Computed values

1. Mg12Zn2In3Ga (space group P-6), +1% biaxial strain in the (10-10) plane: r2SCAN atomic volume 21.2 Å³/atom
2. C₁₃H₉BrN₂O₂Se (space group P2₁/c): rVV10 atomic volume 10.8 Å³/atom
3. ScRh₄In₃ (space group R3̄m): r2SCAN+SOC atomic volume 16.4 Å³/atom
4. Lu2ZnGe2 (space group Immm): MACE-MPA-0 (machine-learned potential) atomic volume 20.2 Å³/atom
5. strontium scandate (SrSc₂O₄) (space group Ama2): SevenNet-l3i5+D3(BJ) (machine-learned potential) atomic volume 16.9 Å³/atom
6. Rh₂₁CoPt₂ (space group Immm): SevenNet-l3i5 (machine-learned potential) atomic volume 14.2 Å³/atom
7. Zr₂VAg (space group P4/mmm): PBEsol atomic volume 18.5 Å³/atom
8. Cu₃AsS₄ (space group P4̄3m): BEEF-vdW atomic volume 19.3 Å³/atom; vs measured: Cu3AsS4 (Pmn21): volume = 18.46 Å³/atom (diffraction)